AgO2 (#227) | DFT-PBE | volume 15.8 Å³/atom
SiWO5 (#6), +0.5% isotropic strain within the (001) plane | HSE06@PBE | calculated smallest direct gap 4.269 eV
rubidium hexafluoronickelate(IV) (Rb2NiF6) (#225) | PW91 | CBM effective mass 3.85 m_e
tantalum(V) oxide (Ta2O5) (#25), +1% strain along the [001] axis, no transverse cell relaxation | vdW-DF-C09 | hole conductivity effective mass (directional harmonic mean) 1.772 m_e
Sc2SeTe2, sheet | HSEsol | electron affinity (EA) 4.85 eV
Zr4HfC2N3 (#139) | SevenNet-0 (machine-learned potential) | GH 120.7 GPa | Hill-averaged Young's modulus 310.6 GPa | second-order elastic constant C11 391.6 GPa | second-order elastic constant C12 197.7 GPa | second-order elastic constant C13 128.5 GPa | second-order elastic constant C33 486.7 GPa
NbMnB4 (Pmmm) | MACE-MPA-0 (machine-learned potential) | GH 162.6 GPa | Hill-averaged Young's modulus 387.6 GPa
tin(II) oxide (SnO), 2D sheet | DFT (r2SCAN) | electron affinity (EA) 2.36 eV
M'-yttrium orthotantalate, -0.75% isotropic strain within the (001) plane | DFT-PBEsol | unit cell dimension a 5.066 Å | unit-cell edge length b 5.381 Å | unit-cell edge length c 5.313 Å | theoretical density 7.706 g/cc | ⟨dNN⟩ 1.975 Å | minimum first-shell coordination distance d_min of Ta 1.872 Å [measured: YTaO4 (M' monoclinic, P2/c): density 7.55 g/cm³ (lightly doped phosphor); YTaO4 (P2/c): a = 5.108 Å (powder XRD, on the paper's own axes)]
Ti3Mo3Ga4 (#38) | DFT-PBEsol | unit cell dimension a 3.380 Å | unit-cell edge length b 9.492 Å | unit-cell edge length c 9.478 Å | theoretical density 7.758 g/cc | ⟨dNN⟩ 2.513 Å
Zr3Si3N8 (#6) | DFT-PBEsol | theoretical density 4.125 g/cc | ⟨dNN⟩ 1.824 Å | unit cell dimension a 8.122 Å | unit-cell edge length b 3.152 Å | unit-cell edge length c 8.254 Å | interaxial angle β in the conventional cell 116.4 degrees
InAl3As4 (#38) | DFT-PBEsol | volume 24.1 Å³/atom
SnSi7 (#146) | PET-MAD-S 1.6 (machine-learned potential) (remark: without LO-TO splitting) | top zone-centre optical mode 468 cm^-1
SnWS2Se2 (P3m1) | rev-vdW-DF2 | theoretical density 6.605 g/cc | ⟨dNN⟩ 2.552 Å | unit cell dimension a 3.550 Å | unit-cell edge length c 12.09 Å | average W-site bond length (6 nearest neighbors) 2.532 Å
Ir3O8 (#65) | MACE-MPA-0 (machine-learned potential) | ΔHf -0.65 eV atom⁻¹
YNiGaAl2 (#62) | DFT-PBE | ΔHf -0.59 eV atom⁻¹
Na2InCl3 (#164) | HSE06@PBE | calculated smallest direct gap 3.595 eV
HfZr2O6 (#139), pressure: 1.5 GPa | GLLB-SC | calculated band gap 6.31 eV
MnNiTe2 (#166) | DFT-PBEsol | ΔHf 0.00 eV atom⁻¹
TaVN (#156) | DFT (LDA) | density of states N(E) averaged over approximately EF ± 0.2 eV 0.485 states/eV per atom | avg. Fermi velocity vF 4.598 10⁵ m/s
rock-salt InN (Fm-3m) | DFT-PBEsol | theoretical density 8.561 g/cc | ⟨dNN⟩ 2.320 Å | unit cell dimension a 4.641 Å | average In-site bond length (6 nearest neighbors) 2.320 Å [measured: InN (P63mc): density 6.81 g/cm³ (298 K)]
CoPd2Ni3 (#5) | MACE-MPA-0 (machine-learned potential) | GH 65.61 GPa | Hill-averaged Young's modulus 175.9 GPa | VRH Poisson's ratio 0.340 | aggregate compressional wave velocity VP 5.255 km s⁻¹ | transverse acoustic velocity vT in polycrystalline form 2.585 km s⁻¹ | Debye temperature from elastic constants 371.1 K
HfNbCN (#156) | DFT-PBE (remark: without LO-TO splitting) | top zone-centre optical mode 704 cm^-1
BaYbPBr (#160), uniaxial strain ∥ [0001]: -2.4% | DFT-PBE | unit cell dimension a 4.471 Å | unit-cell edge length c 22.01 Å | theoretical density 5.506 g/cc | ⟨dNN⟩ 3.034 Å | minimum first-shell coordination distance d_min of Yb 2.901 Å | longest Yb–X distance (X = first-shell neighbor) 3.208 Å
Zn2SeTe (P3m1) | vdW-DF-C09 | Debye temperature from elastic constants 231.9 K
ReRu (#221) | DFT-PBE (remark: doubtful) | magnetic moment 0.20 μ_B/atom
h-BN (P63/mmc), -2% biaxial strain in the (0001) plane | rev-vdW-DF2 | calculated band gap 3.66 eV [measured: unstrained BN (hexagonal, P63/mmc): band gap 6.4 eV (approximate)]
CsFeS2 (#71), +1.5% isotropic strain within the (001) plane | DFT-PBE | volume 30.5 Å³/atom [measured: unstrained CsFeS2 (Immm): volume 28.79 Å³/atom (diffraction)]
WMo (#65) | DFT-PBEsol | volume 15.5 Å³/atom
Hf2Al3C4 (#194), [0001], [1-100] shear strain component = +3.6% | DFT (r2SCAN) | density of states N(E) averaged over approximately EF ± 0.4 eV 0.095 states/eV per atom | strain energy Es 8.506 meV per atom | shearing stress 6.496 GPa
ThPd (#62), biaxially strained by +1.5% in the (001) plane, cell otherwise fixed | SevenNet-0 (machine-learned potential) | strain energy Es 6.089 meV per atom | mean biaxial stress (tension positive) 2.536 GPa
ScVCd (#107) | DFT-PBE | density of states N(E) averaged over approximately EF ± 0.2 eV 0.769 states/eV per atom | avg. Fermi velocity vF 2.534 10⁵ m/s